First-principles data

crystal  symmetry  case  theory  remark  result  experiment
SrTe  P6_3/mmc  uniaxial strain ε = +2.4% along [11-20]  revPBE0  -  computed Eg (direct) 3.658 eV  unstrained SrTe (Fm-3m): smallest direct gap 3.6 eV (optical spectroscopy)
In2NP  Pmc21  -  HSE06 hybrid DFT  -  computed Eg (direct) 0.247 eV  -
orthorhombic MgN2Si  Pna2_1  (100) in-plane biaxial strain of +1.5%  HISS  -  computed Eg (direct) 6.712 eV  MgN2Si (Pna21): smallest direct gap 6.35 eV (film, optical transmittance)
kesterite-type Cu2GeTe4Zn  -  -1.5% biaxial strain parallel to (001), zero out-of-plane strain  HSE06 hybrid DFT  -  computed Eg (direct) 0.920 eV; strain-induced change in total energy 4.523 meV atom⁻¹; ⟨σ∥⟩ (tension positive) -1.813 GPa  -
AuCl2INaRb3  Pm  [100]–[010] shear strain: +1.5%  r2SCAN meta-GGA  -  computed Eg (direct) 3.623 eV  -
Cl4NaOTa  C2  (100) in-plane biaxial strain of -1.6%  DD-RSH-CAM  -  computed Eg (direct) 5.225 eV  -
AgAlO4Zn2  I-42m  -  DFT-LDA  -  computed Eg (direct) 0.767 eV  -
Ga7P3As2Sb2  R3m  -  B3LYP  -  computed Eg (direct) 0.514 eV  -
Ag2S3TeTiZn  Cm  -  r2SCAN meta-GGA  -  computed Eg (direct) 0.857 eV  -
antiperovskite Sr3PbO  Pm-3m  -1% biaxial strain in the (110) plane  HISS+SOC  doubtful: the k-points may have missed a band edge, or a crossing of bands  computed Eg (direct) 0.156 eV  -
AgSe4Sr2Y  P2/m  pressurized to 8 GPa  HSE06 hybrid DFT  -  computed Eg (direct) 1.912 eV  -
CsSeTeY  R3m  -  optB88-vdW  -  computed Eg (direct) 1.960 eV  -